Simulation summary

In₃Ga₄P₅As₂ (Cm), point defect Ga_{P}⁰ (site 2 of 5), calculated in a cell of 42 atoms; HSE06 hybrid DFT; theoretical E_gap (HOMO-LUMO) 0.000 eV
TiBi2 (Fddd), (100) surface, 7.2 Å film; HSE06 hybrid DFT (remark: doubtful: it includes the strain energy of another functional's geometry); surface formation energy 0.78 J m-2
yttrium scandium aluminum nitride Y₂ScAlN₄ (I4̄), point defect Ga_{Al}, sublattice concentration 1/4; HSE06 hybrid DFT; theoretical widest gap in the density of states around E_F 3.307 eV; theoretical E_gap (HOMO-LUMO) 3.307 eV
Bi₂Sb₂S₃Se₃ (Pmc2₁), sheet, 1-layer; r2SCAN+D3(BJ); heat of formation -0.26 eV atom⁻¹
SrSi₂ (strontium disilicide) (P3̄m1); HSE06 hybrid DFT; theoretical band gap 0.00 eV; vs observed: SrSi2 (P4132): band gap = 0.04 eV (infrared optical conductivity)
hafnium germanide Hf₂Ge (I4/mcm), point defect Mg_{Hf}, sublattice concentration 1/16; r2SCAN+SOC; DOS within ~0.4 eV of E_F 0.502 states/eV per atom
RhSbO₄ (I4₁md), point defect V_{Rh}⁰, calculated in a cell of 24 atoms; DFT (PBEsol); DOS within ~0.4 eV of E_F 0.408 states/eV per atom
Ti4AlN3 (P63/mmc), As substituting for Al, 12.5% As; WC; theoretical E_gap (HOMO-LUMO) 0.000 eV
palladium bismuth selenide Pd₅BiSe₂ (I4/mmm), sheet, 3-layer; r2SCAN-L; DOS within ~0.2 eV of E_F 0.578 states/eV per atom
Ga₆Te₅Se, point defect Ge_{Ga} (site 2 of 6) in a sheet, sublattice concentration 1/18; r2SCAN+D3(BJ)-ATM (remark: doubtful); electron work function 4.21 eV
Ti-Pd compound Ti₄Pd (I4/mmm), (101) surface, thickness t = 9.1 Å; r2SCAN+SOC; electron work function 3.28 eV
Mg-Ir-Ni-Ga compound MgIr₄NiGa₂ (P4/mmm), point defect V_{Ir}⁰, calculated in a cell of 32 atoms; PBEsol+DMFT; largest local d moment surviving at long times in the paramagnet 0.323 Bohr magnetons; largest instantaneous d-shell moment m_inst 1.086 Bohr magnetons
Cd₂Zn₃S₃Se₂ (Imm2); DFT (PBEsol); incompressibility 66 GPa
BaCoO₃ (barium cobaltite) (Cmcm), (100) surface, thickness t = 11.4 Å; vdW-DF-C09; theoretical band gap 0.00 eV
HfTi2VO8 (Immm); r2SCAN meta-GGA (remark: doubtful); theoretical band gap 0.15 eV
Y-Ag-Al compound Y₃Ag₂Al (P3̄m1), (101̄0) surface, thickness t = 17.5 Å; r2SCAN meta-GGA; DOS within ~0.2 eV of E_F 0.690 states/eV per atom
BaFe2Se4 (I4/m); PBEsol+DMFT (remark: not the ground state); largest local d moment surviving at long times in the paramagnet 1.192 Bohr magnetons; largest instantaneous d-shell moment m_inst 2.129 Bohr magnetons; quasi-particle mass in units of the bare band mass 2.486
Mg₂GeO₄ (magnesium orthogermanate) (Pbam), (010) surface, thickness t = 9.0 Å; DFT-LDA; conduction band minimum below the vacuum level 3.45 eV
RbSbTe₂(112̄0) surface (R3m), thickness t = 6.7 Å; PET-MAD-S 1.6 (machine-learned potential); surface formation energy 0.29 J m-2
La-Sc-Al compound LaSc₂Al₃ (P4/mmm); HSE06 hybrid DFT (remark: doubtful: it includes the strain energy of another functional's geometry); heat of formation -0.47 eV atom⁻¹
Sc-Cu-Sn compound Sc₂Cu₂Sn (P4/mbm); PET-MAD-S 1.6 (machine-learned potential); incompressibility 81 GPa
Y3Sc2InN6 (Cm), La substituting for Y (site 2 of 3), 1 in 6; PET-OMat-S+D3(BJ) (machine-learned potential); substitution energy 1.54 eV
nickel silicide Ni₅Si (Pmmn); HSE06 hybrid DFT; theoretical band gap 0.00 eV
lanthanum zinc oxide La₃ZnO (Imma), point defect V_{Zn}⁰, relative to the pure elements, supercell of 30 atoms; r2SCAN meta-GGA; defect formation energy 1.69 eV